Simulation summary

Crystal	Symmetry	System	observed	Functional	Remark	Result
SbAsV₂O₈	P1, No. 1	-	-	PBEsol	-	density 5.076 g cm⁻³; average nearest-neighbor distance ⟨d_NN⟩ 1.790 Å; cell length a 5.028 Å; cell length b 5.168 Å; unit cell dimension c 5.431 Å; average distance from the V site to its 6 nearest neighbors 1.926 Å
Ba2Ti2Fe2As4O	I4/mmm	+3.6% biaxial strain in the (001) plane	-	rSCAN	doubtful	near-Fermi-level density of states (DOS, window half-width ≈ 0.4 eV) 0.664 states/eV per atom
ordered Cd₀.₅Zn₀.₅O	P3m1, No. 156	+2% axial strain in the [0001] direction	-	r2SCAN	-	calculated bandgap energy 0.35 eV
Pb₂ZrSnO₆ (lead zirconium tin oxide)	I4/m, No. 87	-	-	PBEsol	-	effective mass of electrons 0.31 m_0
CSi₅	I-4m2, No. 119	-	-	PBEsol	-	atomic volume 16.4 Å³ per atom
ordered Si₀.₅Ge₀.₅	P6₃/mmc, No. 194	-	-	PBE	-	longitudinal sound velocity v_l (polycrystalline) 4.877 km s⁻¹; v_t (polycrystal) 2.419 km s⁻¹; Debye temperature from elastic constants 306.1 K
ordered Ta₀.₅Nb₀.₅As₀.₅P₀.₅	Cm, No. 8	-0.75% equibiaxial strain in (010)	-	LDA	-	calculated bandgap energy 0.00 eV
dinickel germanide	P6₃/mmc, No. 194	pressure: 10 GPa	-	PBEsol	-	near-Fermi-level density of states (DOS, window half-width ≈ 0.2 eV) 0.574 states/eV per atom
VTaC₂ (vanadium tantalum carbide)	P-6, No. 174	-2.4% equibiaxial strain in (11-20)	-	PBE	-	strain energy 10.84 meV per atom; average of the two in-plane principal stresses (tension taken as positive) -5.963 GPa
intermetallic Ba₂RuMnBi₄	I-4m2, No. 119	+0.5% equibiaxial strain in (001)	-	MACE-MPA-0 (machine-learned potential)	-	atomic volume 31.9 Å³ per atom
ordered Ge₀.₂₅Si₀.₇₅O₂	Pmmm, No. 47	+0.8% equibiaxial strain in (001)	-	HSE06@PBE	-	calculated bandgap energy 5.76 eV
cesium germanium trichloride	R3m, No. 160	-	-	HSE06@PBE	-	calculated E_g^dir 1.855 eV
MgRuO3	R-3	-	-	SevenNet-l3i5 (machine-learned potential)	without LO-TO splitting	highest phonon wavenumber at q = 0 (without LO–TO splitting) 599 cm^-1
Bi₂FeAlO₆ (bismuth iron aluminum oxide)	R3, No. 146	+6.75% [1-100]/[0001] shear strain	-	PBEsol	doubtful	hole eff. mass (directional harmonic avg.) 2.653 m_0
rocksalt rubidium bromide	-	under biaxial strain of +3% in the (110) plane, other dimensions fixed	-	LDA	-	effective mass of electrons 0.34 m_0
Li4PbSe2I2	P4/mmm	+3.6% uniaxial strain along [100], other dimensions held	-	PBE	-	strain energy 4.307 meV per atom; uniaxial stress σ (positive in tension) 1.412 GPa
K₂HgO₂ (potassium mercury oxide)	I4/mmm, No. 139	-	a = 3.92, c = 13.974 Å (diffraction)	PBEsol	-	cell length a 3.878 Å; unit cell dimension c 13.86 Å; density 4.952 g cm⁻³; average nearest-neighbor distance ⟨d_NN⟩ 2.225 Å; shortest center-to-vertex distance in the K coordination polyhedron 2.618 Å; distance from K to its farthest first-shell neighbor 2.769 Å
intermetallic Li₂Zn	P6/mmm, No. 191	-	-	PBE	-	atomic volume 15.3 Å³ per atom
intermetallic TiNbRu₂	P4/mmm, No. 123	-0.75% axial strain in the [110] direction	-	r2SCAN	-	near-Fermi-level density of states (DOS, window half-width ≈ 0.2 eV) 0.703 states/eV per atom; mean Fermi velocity ⟨v_F⟩ 3.709 10⁵ m/s; strain energy 0.726 meV per atom; uniaxial stress σ (positive in tension) -1.772 GPa
delta-cesium lead triiodide	-	-	formation enthalpy = -538.9 kJ/mol (solution calorimetry in DMSO)	PBEsol	-	formation enthalpy -1.21 eV/atom
GeSb₂SeTe₃	R3m, No. 160	-	-	HSE06	doubtful: the step to a band edge, which was taken from another method's bands, may not hold here	calculated bandgap energy 0.42 eV
Mg₂Cd₄BeSe₇ (magnesium cadmium beryllium selenide)	R3m, No. 160	-	-	PET-MAD-S 1.6 (machine-learned potential)	-	bulk modulus 50 GPa
R8 silicon	R-3, No. 148	-	Si (3-layer polytype, Fd-3m): Debye temperature = 625 K (calorimetric, fitted where Cm = half of 3R); Si (diamond, Fd-3m): transverse speed of sound = 5845 m/s (298 K)	LDA	-	v_t (polycrystal) 5.020 km s⁻¹; Debye temperature from elastic constants 636.3 K
W2Si3C5	R3m	-	-	SCAN	-	near-Fermi-level density of states (DOS, window half-width ≈ 0.2 eV) 0.274 states/eV per atom